Simulation summary

At the PET-OMAD-S (machine-learned potential) level, CaRu2Al3 (P4/mmm) shows an E_f of -0.49 eV per atom.

At the r2SCAN+rVV10 level, tetragonal TaMoIr₂ (No. 119) (remark: doubtful: it includes the strain energy of another functional's geometry) shows an E_f of -0.37 eV per atom.

At the r²SCAN level, tetragonal AgY₂Sc (No. 123) shows a volume of 26.6 Å3/atom.

At the r²SCAN level, orthorhombic Ca₂PF (No. 59) (+2% biaxial strain in the (001) plane) shows a volume of 21.7 Å3/atom.

At the PET-OMat-S (machine-learned potential) level, trigonal WHfZrO₆ (No. 149) shows a volume of 12.5 Å3/atom.

According to r²SCAN, rhombohedral KBiSe₂ (No. 160) (at 3 GPa) (remark: without LO-TO splitting) has a highest phonon wavenumber at q = 0 (without LO–TO splitting) of 172 cm^-1.

At the PET-OMAD-S (machine-learned potential) level, tetragonal LaPtAl₃ (No. 107) (remark: without LO-TO splitting) shows a highest phonon wavenumber at q = 0 (without LO–TO splitting) of 340 cm^-1.

At the r²SCAN level, Zn2La2CuAgP4 (Cm) shows an average distance from the Zn site to its 4 nearest neighbors of 2.494 angstrom.

At the HSE06 level, monoclinic Ga₄AlAs₃N₂ (No. 5) (at 8 GPa) shows a unit-cell parameter a of 11.10 angstrom, a b of 5.073 angstrom, a length of lattice vector c of 7.946 angstrom, a ρ_calc of 5.759 g/cc, an average distance from each atom to its closest neighbor of 2.067 angstrom and a shortest Ga nearest-neighbour distance of 1.952 angstrom.

According to PBEsol, tetragonal CoRuAu₂ (No. 119) (on the lattice of RuRhAu2) has a total magnetic moment per atom of 0.83 μB per atom.

According to PBEsol, tetragonal MgScRh (No. 107) (remark: doubtful) has an intrinsic resistivity at 300 K of 24.8 μΩ·cm.

According to HSE06+D3, monoclinic ordered AlSe₀.₅S₀.₅ (No. 10) has a Γ-point frequency of the computational cell's topmost phonon branch of 487.5 cm^-1.

According to LDA, orthorhombic AlNbO₄ (No. 65) (-3% uniaxial strain along [100]) has a theoretical bandgap energy of 1.53 eV.

According to PBEsol, IrPt3Rh4 (R-3m) (at 4.5 GPa) has a near-Fermi-level density of states (DOS, window half-width ≈ 0.2 eV) of 1.461 states/eV per atom.

At the SevenNet-0 (machine-learned potential) level, trigonal HfTa₃Ga₂N₂ (No. 156) (remark: doubtful: it relaxed to a cell whose proportions differ from the given one's by over 8%) shows an E_f of -0.79 eV per atom.

According to PBEsol, orthorhombic TiCu (No. 65) has an E_f of -0.08 eV per atom. When TiCu (P4/nmm) is measured, the formation enthalpy is -22.2 kJ/mol, or -0.115 eV/atom (powder, calorimetry).

According to AM05, orthorhombic ordered Mo₀.₅W₀.₅O₃ (No. 35) has a volume of 14.0 Å3/atom.

At the SevenNet-0 (machine-learned potential) level, NaRhS2 (P-3m1) (+1% uniaxial strain along [11-20]) shows a strain energy per atom of 0.401 meV per atom and a tension-positive uniaxial stress of 0.700 GPa.

At the SCAN level, NaLi2Bi (Immm) shows a volume of 21.1 Å3/atom.

At the PBEsol level, Ba3HfSnPbO9 (P3m1) shows a volume of 14.6 Å3/atom.

At the PBEsol level, Mg2Y3Al (P-3m1) (on the lattice of Mg2Y3In) shows a ρλ along the c-axis of 17.73 10⁻¹⁶ Ω m².

According to WC, cubic RuPt (No. 221) has a near-Fermi-level density of states (DOS, window half-width ≈ 0.2 eV) of 1.412 states/eV per atom and a mean Fermi velocity ⟨v_F⟩ of 4.027 10⁵ m/s.

At the PBEsol level, RuGe2 (C2/m) (-0.5% uniaxial strain along [100]) shows a near-Fermi-level density of states (DOS, window half-width ≈ 0.2 eV) of 0.237 states/eV per atom, a strain energy per atom of 0.394 meV per atom and a tension-positive uniaxial stress of -1.521 GPa.

According to r²SCAN, YCu3Ga2 (Cmmm) (on the lattice of YCu3Al2) has an average distance from each atom to its closest neighbor of 2.588 angstrom and an average distance from the Ga site to its 8 nearest neighbors of 2.569 angstrom.